- ordered CuGaTe0.5S1.5 (No. 5): r2SCAN+rVV10 mean atomic volume 20.3 Å3/atom
- C15 MgCu2: r²SCAN mean atomic volume 14.0 Å3/atom; vs experiment: volume 14.42 Å³/atom (diffraction)
- SrAg3O4 (No. 223): r²SCAN mean atomic volume 13.9 Å3/atom
- CuSbS3 (No. 14): HSE06+D3 mean atomic volume 20.4 Å3/atom